First-principles data

formula  symmetry  system  functional  computed minimum direct energy gap [eV]  experiment
BeZn3O4  P-4m2  -  DD-RSH-CAM  4.711  -
NaSr₂LaSe₄  P2/m  -0.5% isotropic strain within the (001) plane  M06-SX  2.465  -
GeSi5  I-4m2  -2% uniaxial strain along [110]  HSE06  1.157  -
In5P4Sb  I-4m2  -  HISS  1.027  -
Ba2CdWO6  I4/m  at 4 GPa  LDA  3.267  -
YLuO₃  Pnma  +3% isotropic strain within the (001) plane  HISS  6.758  -
cubic CsCdCl₃  -  +1.5% isotropic strain within the (001) plane  BLYP  1.646  unstrained CsCdCl3 (P63/mmc): optical gap 4.75 eV (optical absorption)
Cs₂K₂Mg₄SbAs₃  I4mm  -  evGW0@PBEsol  1.723  -